Crystal & Symmetry & Theory & Average volume per atom [Å³/atom] & experiment \\
\hline
chalcopyrite zinc tin diarsenide & - & LDA & 24.3 & volume 25.04 Å³/atom (diffraction) \\
ordered PbSe$_{0.25}$Te$_{0.75}$ & R$\bar{3}$m, No. 166 & MACE-MPA-0 (machine-learned potential) & 34.1 & - \\
Ag$_2$Ni$_3$In & R$\bar{3}$m, No. 166 & r²SCAN+rVV10 & 14.4 & - \\
VNb$_2$CN$_2$ & Amm2, No. 38 & AM05 & 10.2 & - \\